Calculated properties

Q: What does HSE06+D3 give for CdPtW3Se12 (P312)?
A: The cell volume per atom is 35.0 Å³ per atom.

Task: estimate the r2SCAN+rVV10 result for Rh2Ge3Te3 (Cc).
Answer: crystal density 7.59 g cm⁻³, atomization energy per atom 4.24 eV/atom and density of states at the Fermi energy 0.088 per eV per atom

Task: estimate the the study of adsorption in BEEF-vdW (on RPBE's structures) result for Ti$_3$NbGaGe$_7$(130) surface (C2, no. 5) (slab: large).
Answer: BEEF-vdW ensemble uncertainty in the H adsorption energy 0.05 eV, BEEF-vdW ensemble uncertainty in the N adsorption energy 0.23 eV and BEEF-vdW ensemble standard deviation of E$_{ads}$(H) − E$_{ads}$(N) 0.23 eV

Task: estimate the r2SCAN+rVV10 result for PbSb (Cmcm, no. 63).
Answer: magnetic moment per atom 0.00 μB per atom

Task: estimate the r2SCAN result for TaNbN$_2$ (P6$_3$mc, no. 186).
Answer: magnetic moment per atom 0.00 μB per atom

Q: What does r2SCAN+U give for dimolybdenum pentoxide (Pmmn, no. 59)?
A: The modulus of rigidity (G) is 46 GPa and the elastic modulus is 122 GPa.

Q: What does r2SCAN give for cubic hafnium vanadate (Pa$\bar{3}$, no. 205)?
A: The crystal density is 3.73 g cm⁻³, the signed distance to the hull of all other phases (positive above) is -41 meV per atom and the atomization energy per atom is 6.48 eV/atom.

Q: What does r2SCAN give for InSe (R-3m)?
A: The formation energy per atom is -0.67 eV/atom.
When InSe (phase not stated) is measured, the formation enthalpy is -28.2 kcal/mol (298 K, combustion calorimetry).

Q: What does r2SCAN give for Cs$_2$TiW$_2$TeO$_{12}$(11$\bar{2}$) surface (C2/m, no. 12)?
A: The surface energy σ is 0.80 J/m^2.

Task: estimate the r2SCAN result for Co7Ge2 (Cmcm).
Answer: cell volume per atom 11.3 Å³ per atom

Q: What does HSE06 give for germanium(II) selenide (P6$_3$mc, no. 186)?
A: The calculated minimum vertical gap between the valence and conduction bands is 2.33 eV.
When GeSe (Pnma) is measured, the smallest direct gap is 1.15 eV (single crystal, room-temperature absorption).

Q: What does r2SCAN give for NiPd$_2$Hg$_2$Al$_2$ (Cmmm, no. 65)?
A: The formation energy per atom is -0.53 eV/atom.

Q: What does r2SCAN+rVV10 give for a (001)-oriented orthorhombic RhPdAuIn₂ surface (Pmc2₁, #26)?
A: The surface energy σ is 1.19 J/m^2.

Q: What does r2SCAN give for MnNi$_3$Al$_4$ (Cmmm, no. 65)?
A: The magnetic moment per atom is 0.00 μB per atom.

Q: What does r2SCAN give for ZrV(BO$_3$)$_2$ (R$\bar{3}$, no. 148)?
A: The magnetic moment per atom is 0.00 μB per atom.

Task: estimate the an estimate of Ce³⁺'s light (PBEsol ΔSCF and a learned potential's force constants, scaled to measurement) result for BaCaSiO$_4$ (P3, no. 143) (remark: in a strongly distorted host).
Answer: est. Ce(III) 5d-to-4f transition energy in emission 3.03 eV